First-principles data

| compound | symmetry | system | measured | theory | remark | result |
|---|---|---|---|---|---|---|
| CsPb2I5(114) surface | I4/mcm, tetragonal | - | - | r2SCAN+rVV10 | - | surface energy 0.3 J/m2 |
| lithium tellurite (Li2TeO3) | C2/c, monoclinic | - | - | r2SCAN+D4 | - | computed band gap 4.0 eV |
| Cd3Te2Se | Imm2, orthorhombic | - | - | r2SCAN+rVV10 | - | flatness of the equilibrium shape 1.07 |
| TaFeB | P-62m, hexagonal | - | - | r²SCAN | - | density 12.51 g/cm³; energy above competing phases 29 meV/atom; cohesive energy 6.81 eV/atom; states at Fermi level 0.39 per eV per atom |
| HfV47N24 | Cm, monoclinic | - | - | r²SCAN | - | formation energy -1.1 eV/atom |
| Sr2NiScPO3 | P4/nmm, tetragonal | - | - | PBEsol | - | shear modulus 54 GPa; Young's modulus 138 GPa |
| FePt4 | I4/m, tetragonal | - | - | r²SCAN | - | shear modulus 76 GPa; Young's modulus 208 GPa |
| Hf3Si(120) surface | P4_2/n, tetragonal | - | - | r²SCAN | - | surface energy 2.1 J/m2 |
| Li2TiBr6 | R-3 | - | - | HSE06+D3 | - | magnetic moment 0.0 μB/atom |
| Cd2Ge2SbP3(30-1) surface | C2, monoclinic | - | - | r2SCAN+rVV10 | - | surface energy 0.8 J/m2 |
| NaTlBi4 | Cmcm | (130) surface | - | r2SCAN+rVV10 | perhaps lowered by a distortion | surface energy 0.4 J/m2 |
| terbium monobromide (TbBr) | R-3m, rhombohedral | (0001) face | - | RPBE | - | adsorption energy of OH by RPBE -1.22 eV; adsorption energy of OOH by RPBE 4.29 eV; adsorption energy of OH less that of OOH by RPBE -5.508 eV |
| Sc6O(2-1-11) surface | P-31m, trigonal | - | - | r2SCAN+rVV10 | - | work function 3.3 eV |
| Rb2Zn5As4(100) surface | Cmcm, orthorhombic | - | - | r²SCAN | on (100), next to As, Rb and Zn | barrier to splitting adsorbed H2 in r2SCAN 0.83 eV; barrier to splitting gaseous H2 in r2SCAN 0.765 eV; transition-state energy for splitting H2 in r2SCAN 0.76 eV |
| magnesium telluromolybdate (MgMoTeO6) | P2_12_12, orthorhombic | - | - | r2SCAN+rVV10 | - | magnetic moment 0.0 μB/atom |
| Nd5Ni2Bi(102) surface | I4/mcm, tetragonal | - | - | r²SCAN | - | surface energy 0.9 J/m2 |
| monoclinic zinc tungstate | - | - | bulk modulus = 145 GPa (wolframite, powder, high-pressure x-ray diffraction) | r2SCAN+U+rVV10 | - | bulk modulus 170 GPa |
| corundum-type titanium(III) oxide | R-3c, rhombohedral | ion: Cu, by: interstitial, directions: 1 | - | r2SCAN (on a learned potential's structures, which DFT didn't relax again where its forces were small, with any size correction from that potential's own relaxations) | - | migration barrier for interstitial Cu along the easiest path 1.906 eV |
| manganese monogermanide (MnGe) | P4/mmm, tetragonal | - | MnGe (P213): band gap = 0 eV (a metal, no gap) | r²SCAN | - | computed band gap 0.0 eV |
| La3Ag3Bi4(110) surface | I-43d, cubic | - | - | r²SCAN | - | surface energy 0.8 J/m2 |
| TiGe11N16 | Pm, monoclinic | - | - | r2SCANh | - | computed band gap 3.7 eV |
| ZrRuSi(20-21) surface | P-62m, hexagonal | - | - | PBEsol | - | surface energy 2.4 J/m2 |
| ordered GeSe0.2S0.8 | C2/m, monoclinic | - | - | r2SCAN+rVV10 | - | formation energy -0.2 eV/atom |
| TlSrCl3 | Pnma, orthorhombic | - | - | r2SCAN+rVV10 | - | formation energy -2.2 eV/atom |
| AgGa3P2Te2 | P-4m2 | (001) surface, atoms: as cut | - | r2SCAN+rVV10 | - | semilocal ionisation energy 2.90 eV; semilocal electron affinity 2.42 eV |
| chromium diantimonide (CrSb2) | C2/c, monoclinic | - | CrSb2 (marcasite/loellingite type, Pnnm): band gap = 0.16 eV (300 to 550 K, thermal gap, from slope Eg/2kT, resistivity vs temperature) | r²SCAN | - | computed band gap 0.0 eV |
| AuAlS2 | P3m1 | - | - | r²SCAN | - | density 6.59 g/cm³; energy above competing phases 185 meV/atom; cohesive energy 3.89 eV/atom |
| Sr4Sn3O10(001) surface | I4/mmm, tetragonal | - | - | r²SCAN | - | surface energy 0.9 J/m2 |
| RuSi26C27 | F-43m, cubic | - | - | r²SCAN | - | density 3.41 g/cm³; energy above competing phases 76 meV/atom; cohesive energy 6.40 eV/atom |
| SbAsTe3 | Pnma, orthorhombic | - | - | HSE06 | - | computed band gap 0.7 eV |
| SrPo | Fm-3m | - | - | r²SCAN | - | shear modulus 20 GPa; Young's modulus 49 GPa |
| BaAl2Te4 | P4/nbm, tetragonal | - | - | HSE06+D3 | - | computed band gap 2.1 eV |